First-principles data

DFT (LDA) gives SnPb₂SiO₈ [Cmmm] a V/N of 11.6 Å^3/atom.

DFT (r2SCAN) predicts that In₄Al₃As₂Bi₅ [R3m] has a V/N of 32.8 Å^3/atom.

r2SCAN+D3(BJ) gives BiSCl [P3m1] a V/N of 28.0 Å^3/atom. In experiments on BiSCl (Pnma), the volume is 25.79 Å³/atom (diffraction).

hybrid DFT (HSE06) gives Y₂RuPtZn [Imm2] a V/N of 20.2 Å^3/atom.

DFT (PBEsol) gives stannite Cu2CdSnSe4 [I-42m] a V/N of 24.0 Å^3/atom. In the lab, it shows a volume of 24.26 Å³/atom (diffraction).

BLYP predicts that PtCu2Al [P4/mmm] has a V/N of 14.0 Å^3/atom.

HISS gives Ba₂LaRuO₆ [R-3] ((0001) in-plane biaxial strain of +0.75%) (remark: not the ground state) a V/N of 15.5 Å^3/atom. Experiment gives unstrained Ba2LaRuO6 (P-1) a volume of 15.59 Å³/atom (diffraction).

DFT (r2SCAN) predicts that Ta2VCN2 [Pm] has a V/N of 10.9 Å^3/atom.

DFT (PBEsol) predicts that rock-salt InP has a V/N of 20.3 Å^3/atom. In experiments on InP (F-43m), the volume is 25.27 Å³/atom (diffraction).

EAM (force field) predicts that L12 TiPd₃ has a V/N of 15.7 Å^3/atom. In experiments on TiPd3 (Pm-3m), the volume is 13.94 Å³/atom (diffraction).

DFT (r2SCAN) gives Li₂ScGaSe₄ [I-4] a V/N of 25.0 Å^3/atom.

Stillinger-Weber (force field) predicts that Zn3CdSSe2Te [P1] (+0.8% uniaxial strain along [001]) has a V/N of 24.7 Å^3/atom.